Sb2SSeTe (#160) by PET-OMAD-S+D3(BJ) (machine-learned potential) -> V/N 25 A^3/atom
hexagonal lanthanum oxysulfide, +2.4% [0001] uniaxial strain by DFT (PBEsol) -> V/N 19 A^3/atom [experiment: unstrained La2O2S (P-3m1): volume 19.70 Å³/atom (diffraction)]
galena (lead sulfide) (#225), initial structure: rock salt by DFT (PBE) -> calculated VBM–CBM gap 0.6 eV [experiment: band gap 0.41 eV (direct)]
luberoite (Pt5Se4), -1.5% (001) biaxial strain by PET-OMat-S (machine-learned potential) -> strain energy Es 5.757 meV/atom, mean in-plane normal stress in the tension-positive convention -3.344 GPa
δ-molybdenum mononitride (#186), +2% [0001] uniaxial strain by DFT (PBE) -> V/N 10 A^3/atom [experiment: unstrained MoN (P63mc): volume 10.01 Å³/atom (diffraction)]
ordered AlP0.5As0.5 (#9) by PBE+D3(BJ) (remark: doubtful: it includes the strain energy of another functional's geometry) -> formation energy -0.5 eV/atom
Cd2ZnS2Se (#44), -1.2% [010] uniaxial strain by GLLB-SC -> calculated smallest valence-to-conduction band gap at the same k-point 2.311 eV
Pt2Si3 (#194), +0.8% (0001) biaxial strain by DFT (PBE) -> a-axis length 3.971 Å, lattice parameter c 12.04 Å, crystallographic density Dx 9.579 g/cm³, average nearest-neighbor distance 2.488 Å, shortest bond length from Pt to its first coordination sphere 2.443 Å, longest Pt–neighbour distance in the first coordination sphere 2.731 Å [experiment: Pt2Si3 (P63/mmc): a = 3.841, c = 11.924 Å (film, X-ray diffraction)]
W3S5Se, freestanding sheet, uniaxial strain εxx = +1.5%, x ∥ shortest lattice vector by DFT (r2SCAN) -> electron effective mass m* 0.29 m₀
RbKBi2O4 (#5) by DFT (PBE) -> a-axis length 8.085 Å, unit-cell parameter b 8.554 Å, lattice parameter c 6.090 Å, crystallographic density Dx 5.815 g/cm³, average nearest-neighbor distance 2.287 Å, conventional unit cell angle β 124.7 deg
ZnSiN2 (R3m) by PBE+D3(BJ) (remark: doubtful: it includes the strain energy of another functional's geometry) -> formation energy -0.6 eV/atom
Ni9Ga3C (#123) by PET-OMat-S (machine-learned potential) -> V/N 11 A^3/atom
ordered Sc0.5In0.5N (#47) by DFT (PBEsol) -> electron effective mass m* 0.32 m₀
PtNi3GeSi3 (#6), -3% [100] uniaxial strain by DFT (PBEsol) -> longest Ge–neighbour distance in the first coordination sphere 2.574 Å, average strain perpendicular to the loading direction 1.120 %
BiAsS4 (#88) by DFT (PBEsol) -> crystallographic density Dx 5.099 g/cm³, average nearest-neighbor distance 2.314 Å, a-axis length 6.086 Å, lattice parameter c 14.49 Å, S-site bond distance averaged over the first neighbor shell 2.215 Å
Sb4S3SeTe2, sheet, +2.4% uniaxial strain in its plane, at right angles to a shortest lattice vector, other dimensions held by HSE06@PBE (remark: doubtful) -> conduction band minimum below the vacuum level 4.4 eV